Simulation summary

compound & space group & case & functional & remark & total magnetic moment per atom [μ_B/atom] & observed \\
\hline
hexagonal VSeTe & P-6m2, no. 187 & (0001)-plane biaxial strain: -1.2% & LDA & - & 0.23 & - \\
trigonal Ru2Ir5Co5 & P3m1, no. 156 & - & GGA-PBEsol & doubtful & 0.59 & - \\
hexagonal iron(II) telluride & P6_3/mmc, no. 194 & - & GGA-PBE & - & 0.75 & - \\
monoclinic FeCoNi & P2/m, no. 10 & - & GGA-PBE & - & 1.64 & Fe0.333Co0.333Ni0.333 (alloy, Fm-3m): saturation moment per atom = 1.702 μB (5 K, SQUID magnetometry) \\